Calculated properties

MACE-MPA-0 (machine-learned potential) run on Ti4In2CN (space group P-3m1, No. 164), +3% [11-20] uniaxial strain finished: E(ε) − E(0) = 8.486 meV/atom, uniaxial stress σ (positive in tension) = 5.963 GPa
DFT (PBEsol) run on PbZn4S5 (space group I4/mmm, No. 139) finished: calculated electronic band gap = 0.00 eV
DFT (PBE) run on BN, nanosheet finished: EA = 1.14 eV
MEAM (force field) run on MnCo7 (space group P4/mmm) finished: bulk modulus B_0 = 193 GPa
DFT (PBE) run on YSc2InN4 (space group C2/m) (remark: doubtful: it includes the strain energy of another functional's geometry) finished: formation energy = -1.26 eV per atom
HSE06@PBE run on monoclinic InGaO3 finished: calculated electronic band gap = 3.38 eV; vs measured: band gap 3.3 eV (β-Ga2O3 type, approximate)
HSE06@PBE run on Rb2SnF6 (space group P-3, No. 147), strained +5.4% in shear between [0001] and [1-100] finished: calculated direct gap E_g,dir = 7.498 eV
WC run on ordered Hf0.5Ti0.5O2 (space group P2/c, No. 13), (001) plane strained biaxially by -0.8% finished: calculated electronic band gap = 3.13 eV; vs measured: Hf0.5Ti0.5O2 (orthorhombic, Pbcn): optical gap 3.42 eV (film, annealed, indirect allowed transition, XPS Hf:Ti 0.38:0.62, optical absorption)
DFT-LDA run on CuFe7C2 (space group P4/mmm, No. 123), (001) plane strained biaxially by -1% finished: calculated electronic band gap = 0.00 eV
PBE+D3(BJ) run on AlBNAs (space group P-6m2, No. 187), fixed AlBNP cell (remark: doubtful) finished: ⟨ε_∞⟩ = 12.82
DFT (PBE) run on ordered W0.5Mo0.5Sb (space group P-6m2, No. 187) finished: volume = 20.0 Å3/atom
optB86b-vdW run on rhombohedral perovskite CsGeI3, (11-20) plane strained biaxially by -0.5% finished: calculated direct gap E_g,dir = 0.776 eV; vs measured: unstrained CsGeI3 (R3m): band gap 1.6 eV
DFT (PBEsol) run on PbSn (space group Pm-3m) finished: electronic density of states near the Fermi level (within about 0.2 eV) = 0.612 states/eV per atom, mean Fermi speed = 12.71 10⁵ m/s
DFT (PBEsol) run on LaY3O6 (space group R3), R3 order with 50% unlike pairs finished: a = 5.861 Å, lattice parameter c = 15.03 Å, crystallographic density D_x = 5.590 g/cm^3, mean NN distance = 2.239 Å
DFT (PBEsol) run on ordered Sr0.5Ca0.5SnO3 (space group I-42m, No. 121), fixed SrCaRu2O6 cell finished: calculated direct gap E_g,dir = 3.272 eV
r2SCAN meta-GGA run on RbAu3S2 (space group C2/m, No. 12), -1.5% [010] uniaxial strain finished: first-shell S bond distance (max.) = 2.319 Å, mean strain normal to the load axis = 0.189 %
PET-OMat-S (machine-learned potential) run on BiAlO3 (space group R3m, No. 160) finished: volume = 11.5 Å3/atom
WC run on zinc-blende TiC finished: volume = 12.9 Å3/atom; vs measured: TiC (Fm-3m): volume 10.13 Å³/atom (diffraction)
SevenNet-0 (machine-learned potential) run on CrTiC2 (space group R-3m) finished: c44 = 144.3 GPa, ν_H = 0.329, longitudinal sound speed in the polycrystalline material = 8.514 km/s, isotropic aggregate V_S = 4.299 km/s, elastic Debye temperature θ_D = 685.8 K
r2SCAN meta-GGA run on Cr2F5 (space group C2/c) (remark: doubtful: it includes the strain energy of another functional's geometry) finished: formation energy = -2.92 eV per atom
PET-MAD-S 1.6 (machine-learned potential) run on Cu3BiPAs2 (space group P-6m2, No. 187) finished: lowest zone-centre optic mode frequency (negative when imaginary) = -120.6 cm-1
r2SCAN meta-GGA run on Cu finished: c44 = 91.55 GPa, ν_H = 0.342, longitudinal sound speed in the polycrystalline material = 5.098 km/s, isotropic aggregate V_S = 2.498 km/s, elastic Debye temperature θ_D = 370.7 K; vs measured: C44 75.6 GPa (cubic, single crystal), Poisson's ratio 0.35 (fcc), longitudinal speed of sound 4.76 km/s (polycrystal, 295 K), transverse speed of sound 2325 m/s, or 2.325 km/s (fcc), Debye temperature 315 K (fcc, 298 K)
DFT (PBE) run on CoFe2Ni (space group P4mm, No. 99) finished: crystallographic density D_x = 8.397 g/cm^3, mean NN distance = 2.463 Å, a = 2.463 Å, lattice parameter c = 7.475 Å, mean Co-site bond distance (CN = 12) = 2.507 Å
RPBE+SOC run on NaMoS3 (space group Pm-3m, No. 221), under an applied pressure of 1.5 GPa finished: electronic density of states near the Fermi level (within about 0.2 eV) = 0.515 states/eV per atom